Computed values

[PET-MAD-S 1.6 (machine-learned potential)] SrMg2Ir4Si4 (I-42m), -2% uniaxial strain along [100]: cell volume per atom = 17.7 A^3/atom
[DFT (r2SCAN)] Zn₂SnMgO₄ (Pmm2): CBM effective mass = 0.55 m_e
[r2SCAN+SOC] Hf2Nb2WC5 (R3m), R3m order with 20% unlike pairs: electronic DOS in a window of about ±0.4 eV centered on the Fermi energy = 0.276 states/eV per atom
[MGGAC] Sr₂S₃ (P1̄): CBM effective mass = 0.48 m_e
[PET-OMat-S (machine-learned potential)] UPAs (P4/nmm): cell volume per atom = 19.7 A^3/atom
[MACE-MPA-0 (machine-learned potential)] Sr₂BaS₃ (C2/m): G_VRH = 29.30 GPa, E_VRH = 72.25 GPa, maximum zone-centre vibrational frequency of the computational cell = 226.1 cm-1, energy difference ΔE with respect to the Immm ordered configuration = -3.497 meV/atom, polycrystalline Poisson's ratio ν (Hill average) = 0.233, speed of sound (longitudinal, polycrystalline) = 4.715 km s⁻¹
[hybrid DFT (HSE06)] Pd₄TiMg (Cmmm), on the lattice of MgTiAu4: electronic DOS in a window of about ±0.2 eV centered on the Fermi energy = 0.440 states/eV per atom
[DFT (LDA)] CrAu4 (I4/m), spins 120° spiral: electronic DOS in a window of about ±0.4 eV centered on the Fermi energy = 0.514 states/eV per atom, highest spin moment of any atom = 3.274 μ_B, energy relative to the ferromagnetically initialized state = -19.33 meV per Cr atom; vs lab value: CrAu4 (Au4X structure, I4/m): ordered moment = 3.2 μB (for Cr, literature magnetic measurement)